DFT results

| crystal | symmetry | system | theory | remark | result | experimental value |
|---|---|---|---|---|---|---|
| TiIrAl<sub>5</sub> | P4/mmm, #123 | - | HISS | - | density of states within about 0.4 eV of the Fermi level 0.292 states/eV per atom | - |
| InGaSe3 | Cc | - | DFT (PBEsol) | - | electron effective mass 0.11 m_e | - |
| Ti<sub>2</sub>Ru<sub>4</sub>Ni<sub>2</sub>AlSi<sub>3</sub> | I4mm, #107 | - | DFT (r2SCAN) | - | density of states within about 0.4 eV of the Fermi level 0.471 states/eV per atom | - |
| SrGa<sub>5</sub>(11-20) slab | P6/mmm, #191 | 6.8 Å thick layer | optB88-vdW | - | density of states within about 0.2 eV of the Fermi level 0.335 states/eV per atom | - |
| Gd<sub>2</sub>B<sub>3</sub>C<sub>2</sub>(010) slab | Cmmm, #65 | 20.5 Å thick layer | hybrid DFT (HSE06) | - | work function 5.22 eV | - |
| MgMnGe(100) slab | P4/nmm, #129 | 9.6 Å thick layer | optB86b-vdW | doubtful: it includes the strain energy of another functional's geometry | surface energy 1.57 J/m2 | - |
| PdNiIn<sub>2</sub>(110) slab | Fm-3m, #225 | 4.5 Å thick layer | hybrid DFT (HSE06) | doubtful: it includes the strain energy of another functional's geometry | surface energy 0.98 J/m2 | - |
| Fe<sub>2</sub>CoAl<sub>4</sub> | I4/mmm, #139 | neutral Co-on-Al antisite defect (Co<sub>Al</sub>), 28-site supercell | DFT (r2SCAN) | doubtful | mean outward shift of the defect site's first shell of neighbours -0.006 Å; largest shift of a host atom 0.088 Å | - |
| PtVMoSe<sub>6</sub> | Cm, #8 | 2D form, 1L | vdW-DF-cx | - | density of states within about 0.2 eV of the Fermi level 0.468 states/eV per atom | - |
| TiTa<sub>2</sub>NbMo<sub>4</sub>(11-20) slab | R-3m, #166 | 11.3 Å thick layer | DFT-LDA | - | density of states within about 0.2 eV of the Fermi level 0.944 states/eV per atom | - |
| SrMg<sub>3</sub>La<sub>2</sub>(101) slab | P4/mmm, #123 | 15.1 Å thick layer | DFT (PBEsol) | - | work function 2.97 eV | - |
| ZrTiPdIn(110) slab | P4mm, #99 | 6.4 Å thick layer | r2SCAN+SOC | - | density of states within about 0.2 eV of the Fermi level 0.767 states/eV per atom | - |
| In<sub>3</sub>CuAl<sub>3</sub>Ge<sub>2</sub> | P-62m, #189 | - | PET-OMat-S (machine-learned potential) | - | shear modulus (Hill average) 21.42 GPa; Young's modulus (Hill average) 56.92 GPa; elastic constant C11 85.42 GPa; elastic constant C12 46.77 GPa; elastic constant C13 40.53 GPa; elastic constant C33 74.08 GPa | - |
| LaAt<sub>3</sub> | - | I atom occupying an At lattice site (I<sub>At</sub>) (2-fold site) in a sheet, 1 of 24 replaced | hybrid DFT (HSE06) | - | ionization potential 6.11 eV | - |
| La<sub>3</sub>Ag<sub>2</sub>NiSn<sub>3</sub> | P-62m, #189 | - | hybrid DFT (HSE06) | - | density of states within about 0.4 eV of the Fermi level 0.500 states/eV per atom | - |
| Sc<sub>2</sub>Pt<sub>11</sub>AuIn<sub>2</sub> | I4/mmm, #139 | - | DFT (PBEsol) | - | density of states within about 0.4 eV of the Fermi level 0.538 states/eV per atom | - |
| CaAu<sub>2</sub>SiSe<sub>4</sub> | I222, #23 | - | SOGGA | - | volume 24.1 Å³/atom | - |
| TiCr2MnO8 | Cm | - | hybrid DFT (HSE06) | - | volume 11.0 Å³/atom | - |
| FePd<sub>2</sub>Cu | - | film, in (100) orientation,, t<sub>film</sub> ≈ 8 Å, surface ∥ parent {110}_tet, Zn replacing the outermost Cu | hybrid DFT (HSE06) | doubtful: the cells may be in different spin or electronic states, so their differences needn't come from the stated change | magnetic moment 0.96 μB/atom | - |
| Ge<sub>3</sub>SiC | Cm, #8 | Al atom occupying a Si lattice site (Al<sub>Si</sub>) (next to 1 C), with 16.7% aluminum | GFN1-xTB (tight binding) | - | density of states within about 0.4 eV of the Fermi level 0.110 states/eV per atom | - |
| Ga4AlAs4Sb | R3m | Zn substituting for Al, 1 in 4 | DFT (r2SCAN) | - | substitution energy 0.85 eV | - |
| Ba<sub>3</sub>Tb<sub>2</sub>O<sub>5</sub>Cl<sub>2</sub> | I4/mmm, #139 | Lu atom occupying a Tb lattice site (Lu<sub>Tb</sub>), 1 of 4 replaced | DFT (r2SCAN) | - | net spin moment of the cell 18 μB; largest spin moment on one atom 5.837 μB | - |
| LaCuO<sub>3</sub> | R-3c, #167 | As atom occupying a Cu lattice site (As<sub>Cu</sub>), with 25% arsenic | MS-PBEl | - | density of states within about 0.4 eV of the Fermi level 0.240 states/eV per atom | - |
| VNi<sub>3</sub>RuSi<sub>3</sub> | I2<sub>1</sub>2<sub>1</sub>2<sub>1</sub>, #24 | - | DFT (PBEsol) | - | mean distance from Ni to its 14 nearest neighbours 2.645 Å | - |
| FeGa<sub>3</sub> | P4<sub>2</sub>/mnm, #136 | Hg atom occupying a Ga lattice site (Hg<sub>Ga</sub>) (3-fold site), 1 of 24 replaced | DFT (r2SCAN) | doubtful: the cells may be in different spin or electronic states, so their differences needn't come from the stated change | lattice constant a 6.200 Å; lattice constant c 6.596 Å; change in volume per atom 2.031 % | - |
| YZnSn | P6<sub>3</sub>/mmc, #194 | La atom occupying an Y lattice site (La<sub>Y</sub>) (next to 6 Zn), 1 of 12 replaced | rev-vdW-DF2 | doubtful: it includes the strain energy of another functional's geometry | substitution energy 0.05 eV | - |
| CoPtNi<sub>5</sub> | R3m, #160 | - | PET-OMat-S (machine-learned potential) | without LO-TO splitting | highest zone-center phonon 284 cm-1 | - |
| Cu2InSeS2 | Cc | (010) surface, 5.8 Å film | hybrid DFT (HSE06) | - | work function 6.08 eV | - |
| Rb5H3Cl2 | C2/m | neutral Cl vacancy, 30-atom cell | DFT (r2SCAN) | - | mean outward shift of the defect site's first shell of neighbours 0.048 Å; largest shift of a host atom 0.054 Å | - |
| SrMn<sub>2</sub>Ge<sub>2</sub> | I4/mmm, #139 | - | DFT (r2SCAN) | - | lattice constant a 4.336 Å; lattice constant c 11.12 Å | a = 4.3, c = 10.91 Å |
| Ba<sub>3</sub>CaMg<sub>2</sub>(101) slab | P4/mmm, #123 | 8.2 Å thick layer | HISS+SOC | - | work function 2.55 eV | - |
| TiPdSi | Pnma, #62 | Zr atom occupying a Ti lattice site (Zr<sub>Ti</sub>), 1 of 8 replaced | r2SCAN-L | - | substitution energy -0.38 eV | - |